compound; space group; system; experiment; theory; remark; computed E_g^dir [eV]
LiAgAl₂S₄; I4̄; at the lattice parameters of LiAgAl₂Se₄; -; DFT (r2SCAN); -; 2.937
ScNaS₂; R3̄m; at the lattice parameters of ScCuS₂; -; hybrid DFT (HSE06); -; 3.402
B₂NP; P4̄m2; (001) biaxial strain, ε = +1%; -; B3LYP; -; 2.180
Ca2Hf3O8; C2/m; +1.5% shear strain between [100] and [010]; -; TPSSh; -; 5.410
Y₂CBr₂; R3̄m; -; -; DD-RSH-CAM; -; 1.939
NaH₃N₃C₃O₃Cl; R3m; -2.25% (0001) biaxial strain, out-of-plane dimension fixed; -; GW (G₀W₀@HSE06); doubtful: the step to a band edge, which was taken from another method's bands, may not hold here; 8.972
ordered In₀.₆Al₀.₄As; R3m; at 2 GPa; -; DFT (PBEsol); -; 0.356
ZnInGaTe₂S₂; P1; -; -; hybrid DFT (HSE06); -; 1.949
TlAl₃P₄; P3m1; -; -; B1WC; -; 1.955
Rb2HfBr6; Fm-3m; -; -; mBEEF; -; 3.761
LuAgO₂; P6₃/mmc; -; -; hybrid DFT (HSE06); -; 3.985
calcium orthogermanate (Ca₂GeO₄); Pbam; at the lattice parameters of Ca₂SnO₄; -; hybrid DFT (HSE06); -; 4.066
anduoite (ruthenium diarsenide); -; +1% strain applied along the [001] axis; -; DFT-LDA; -; 0.782
ordered Ga₀.₂Al₀.₈As₀.₈Sb₀.₂; Imm2; at the lattice parameters of InAl₄As₄Sb; -; hybrid DFT (HSE06); -; 1.629
NaLi₂Nb₃O₆; Cm; -; -; hybrid DFT (HSE06); -; 2.514
Tl2Pb2S3; C2/m; -2% biaxial strain in the (001) plane; -; BEEF-vdW; -; 1.128
Pb₂Ti₃O₈; C2/m; +1.5% (010) biaxial strain, out-of-plane dimension fixed; -; r²SCAN+rVV10; -; 2.238
K₂NaBi; F4̄3m; at the lattice parameters of K₂NaSb; -; MS2; -; 0.471
BeZnS₂; I4̄2d; -; -; hybrid DFT (HSE06); -; 4.158
Y2B2O4SeS; Cm; -; -; hybrid DFT (HSE06); -; 4.103
tetradymite (Bi₂Te₂S); R3̄m; -; band gap 0.22 eV (polycrystal, from the Seebeck coefficient against temperature); GW (G₀W₀@HSE06); -; 0.813
LaMoN₃; Pmc2₁; under uniaxial strain of +1.6% in the [010] direction, other dimensions fixed; -; DFT (PBEsol); -; 1.093
GeSi₅; Imm2; at the lattice parameters of SnSi₅; -; hybrid DFT (HSE06); -; 1.802
Ba₂SrPbSe₄; P2/m; +2.25% (001) biaxial strain, out-of-plane dimension fixed; -; B3PW91; -; 3.322
CaMg₂NAs; P4/mmm; -; -; SCAN+rVV10; -; 0.305
CsSrInCl₆; P312; -; -; hybrid DFT (HSE06); -; 5.351
AlInGaBAs₄; Pm; at 3 GPa; -; hybrid DFT (HSE06); -; 1.087
Te₂As₂S; R3̄m; -; -; evGW0@r²SCAN; -; 0.866
ordered Ba₂AuAs₀.₅P₀.₅; P2/m; -; -; hybrid DFT (HSE06); -; 1.090
SrHfO3; R-3; -; SrHfO3 (Pnma): band gap 6.1 eV (film, spectroscopic ellipsometry); hybrid DFT (HSE06); -; 6.280
Zn4Se3Te; Pmm2; +3.6% shear strain between [100] and [001]; -; SOGGA11-X; -; 3.886
xenon (Xe); P6₃/mmc; at 3 GPa; Xe (solid, Fm-3m) at ambient pressure: band gap 9.3 eV (55 K); HSE12s; -; 7.688